Computed values

MACE-MPA-0+D3(BJ) (machine-learned potential) run on AlB5N6 (R32), +0.8% uniaxial strain along [11-20] finished: volume = 9.4 Å³ per atom
r2SCAN+rVV10 run on Ge1 Si1 Ti1 (F222, No. 22) finished: volume = 14.8 Å³ per atom
DFT (PBE) run on Ge3 N8 Pb1 Si2 (Pm, No. 6), -3.6% uniaxial strain along [010] finished: volume = 12.5 Å³ per atom
DFT (PBEsol) run on BST50 (BaSrTi₂O₆) (Fm3̄m, No. 225) finished: volume = 12.2 Å³ per atom
SevenNet-0 (machine-learned potential) run on O6 Sn1 Ti2 (C222, No. 21) finished: volume = 21.4 Å³ per atom
DFT (PBEsol) run on Mg2PH (P-6m2), at 6 GPa finished: volume = 17.4 Å³ per atom
DFT-LDA run on ordered Cd₀.₅Zn₀.₅S (P3m1, No. 156), +3% biaxial strain in the (11-20) plane finished: volume = 22.2 Å³ per atom
MACE-MPA-0 (machine-learned potential) run on ordered Ge₀.₄Si₀.₆ (R3m, No. 160), -1.2% biaxial strain in the (0001) plane finished: volume = 21.1 Å³ per atom
r2SCAN meta-GGA run on Ag2 Si2 Sr1 (I4/mmm, No. 139), +3% biaxial strain in the (001) plane finished: volume = 20.9 Å³ per atom [observed: unstrained Ag2 Si2 Sr1 (I4/mmm): volume 20.11 Å³/atom (diffraction)]
PET-OMAD-S (machine-learned potential) run on Hg7 Se3 Te5 Zn1 (R3m, No. 160), +1.5% biaxial strain in the (0001) plane finished: volume = 32.1 Å³ per atom
DFT (PBEsol) run on Nb3MoCrN5 (P3m1) finished: volume = 10.0 Å³ per atom
LAK run on cubic ZrO2 (Fm-3m) finished: volume = 11.3 Å³ per atom [observed: volume 11.34 Å³/atom (diffraction)]
MACE-MPA-0 (machine-learned potential) run on Ga3 Nb1 (I4/mmm, No. 139), at 15 GPa finished: volume = 14.5 Å³ per atom [observed: Ga3 Nb1 (I4/mmm) at ambient pressure: volume 15.65 Å³/atom (293 K, diffraction)]
PET-OMat-S (machine-learned potential) run on Fe5Si3 (P63/mcm), -2.4% biaxial strain in the (0001) plane finished: volume = 10.9 Å³ per atom [observed: unstrained Fe5Si3 (P63/mcm): volume 11.58 Å³/atom (diffraction)]
DFT (PBE) run on Bi2O2S (I4/mmm) finished: volume = 18.5 Å³ per atom
DFT (PBE) run on tungsten phosphide (WP) (P6̄m2, No. 187) finished: volume = 14.7 Å³ per atom [observed: WP (Pnma): volume 14.39 Å³/atom (diffraction)]
PET-OMat-S (machine-learned potential) run on Ta5Ge3 (I4/mcm) finished: volume = 16.8 Å³ per atom
MEAM (force field) run on hcp cobalt (P6₃/mmc, No. 194), at 20 GPa finished: volume = 10.2 Å³ per atom [observed: Co (P63/mmc) at ambient pressure: volume 11.07 Å³/atom (diffraction)]
DFT-LDA run on mercuric bromide (HgBr₂) (P4₂/nmc, No. 137) finished: volume = 30.4 Å³ per atom [observed: HgBr2 (Cmc21): volume 32.73 Å³/atom (diffraction)]
DFT-LDA run on Pb3Zr2Se7 (I4/mmm) finished: volume = 26.8 Å³ per atom
PET-OMat-S (machine-learned potential) run on Ag2Se (I4/mmm), +0.5% biaxial strain in the (001) plane finished: volume = 22.3 Å³ per atom [observed: unstrained Ag2Se (P212121): volume 19.80 Å³/atom (diffraction)]
DFT (PBEsol) run on Al2 Lu1 O6 Sc1 (P3̄m1, No. 164) finished: volume = 10.7 Å³ per atom
PET-MAD-S 1.6 (machine-learned potential) run on Zr2Si3CGe4 (R3m) finished: volume = 18.3 Å³ per atom
DFT (PBE) run on O4 Ti1 V1 (Cmmm, No. 65) finished: volume = 10.4 Å³ per atom